Benchmark for ilmenite-type MnSnO3

Lattice constant a
- calculated, PBE: 5.419 Å
- calculated, PBE+U: 5.437 Å
- calculated, PBEsol: 5.359 Å
- calculated, r2SCAN: 5.369 Å
- experiment: 5.359 Å (diffraction)

Lattice constant c
- calculated, PBE+U: 14.74 Å
- calculated, PBE: 14.65 Å
- calculated, r2SCAN: 14.49 Å
- calculated, PBEsol: 14.4 Å
- experiment: 14.505 Å (diffraction)

Volume
- calculated, r2SCAN: 12.03 Å³/atom
- calculated, PBEsol: 11.94 Å³/atom
- calculated, PET-OMat-S (machine-learned potential): 12.6 Å³/atom
- calculated, r2SCANh: 11.95 Å³/atom
- calculated, CHGNet 0.3.0 (machine-learned potential): 12.6 Å³/atom
- calculated, r2SCAN+U+rVV10: 11.98 Å³/atom
- calculated, HSE06: 12.03 Å³/atom
- calculated, PBE: 12.42 Å³/atom
- calculated, SevenNet-0 (machine-learned potential): 12.61 Å³/atom
- calculated, r2SCAN+rVV10: 11.92 Å³/atom
- calculated, MACE-MPA-0 (machine-learned potential): 12.59 Å³/atom
- calculated, rigid-ion Morse (force field): 12.16 Å³/atom
- calculated, revPBE: 12.8 Å³/atom
- calculated, PBE+U: 12.53 Å³/atom
- experiment: 12.02 Å³/atom (diffraction)